When kesterite Cu2ZnGeSe4 (-3% (100) biaxial strain) is calculated with CHGNet 0.3.0 (machine-learned potential), the volume is 22.3 Å³ per atom. As measured, unstrained Cu2ZnGeSe4 (I-42m) has a volume of 21.73 Å³/atom (diffraction).
We ran rev-vdW-DF2 on the silver hafnium molybdenum fluoride Ag2HfMoF12 (Cmmm) (remark: doubtful: the gap is so narrow that the bands may be crossed or inverted) and found that its theoretical smallest direct gap is 0.047 eV.
We ran MACE-MPA-0 (machine-learned potential) on the zirconium vanadium nitride ZrVN (Pmn21) and found that its bulk modulus is 181 GPa.
When a 2D sheet of titanium telluride TiTe2 is calculated with PET-MAD-S 1.6 (machine-learned potential) (remark: without LO-TO splitting), the highest zone-center phonon is 277 cm⁻¹.